First-principles data

Q: What does DFT-r2SCAN give for LiRh₆Be₃Si (#187) (remark: the magnetic order is undecided)?
A: The net spin moment is 0.00 μB per atom.

Q: What does DFT-r2SCAN give for K₃VO₄ (#121)?
A: The mass density is 2.61 g/cm³, the formation energy ΔE_cp relative to the most competing phases is 57 meV/atom and the E_coh is 4.64 eV/atom.

Q: What does r2SCAN+rVV10 give for SrZnSb₂ (#139)?
A: The average volume per atom is 27.4 Å3/atom.
Measurements on SrZnSb2 (Pnma) find a volume of 28.08 Å³/atom (diffraction).

Q: What does DFT-HSE06 give for LiSn(CN₂)N (#156)?
A: The enthalpy of formation is -0.02 eV/atom.

Task: estimate the DD-r2SCANH with spin-orbit coupling result for TlF (P4/nmm).
Answer: bandgap difference (lowest direct − fundamental, DD-r2SCANH) 0.24 eV

Task: estimate the DFT-HSE06 result for Hf₃Pt₃ZnSb₂ (#44).
Answer: average volume per atom 20.7 Å3/atom

Q: What does DD-r2SCANH with spin-orbit coupling give for Cs₂SnICl₃ (#8)?
A: The calculated energy gap is 3.01 eV.

Task: estimate the r2SCAN, for the best-conducting or the mean polarisation result for YZrN2 (R-3m).
Answer: lowest plasmon energy (best-conducting or mean polarization) 2.38 eV

Q: What does DFT-r2SCAN give for LaY₂Ga (#123)?
A: The mass density is 5.70 g/cm³ and the DOS at the Fermi level is 0.76 per eV per atom.

Task: estimate the DFT-r2SCAN result for RbNaTa₂O₆ (#160).
Answer: ε_∞ 4.75, frequency of the lowest-lying optical mode 66 cm-1, ω_max(Γ) with LO–TO splitting 929 cm-1 and frequency ω for in-phase motion of sodium and its periodic copies 117 cm-1

Q: What does DFT-r2SCAN give for InMo₆Se₈ Chevrel phase?
A: The net spin moment is 0.00 μB per atom.

Task: estimate the Boltzmann transport at a constant relaxation time (r2SCAN's bands fitted to HSE06's, with spin-orbit coupling) result for Bi₂S₃ (#166) (temperature: 300, bands: hse06, doping: 19).
Answer: Seebeck coefficient at room temperature and an electron concentration of 10¹⁹ cm⁻³ in the constant relaxation time approximation -174 μV K⁻¹, electron inertial (conductivity) effective mass at room temperature for n = 10¹⁹ cm⁻³ 0.28 m_0, complexity factor at room temperature under 10¹⁹ cm⁻³ electron doping 1.4, maximum n-type power factor at room temperature (τ = 10 fs) 3.4 μW/(cm K²), maximum n-type power factor along the best axis at room temperature (τ = 10 fs) 5.1 μW/(cm K²) and n-type power factor anisotropy at room temperature (best-axis peak over worst-axis value at the same doping) 808.9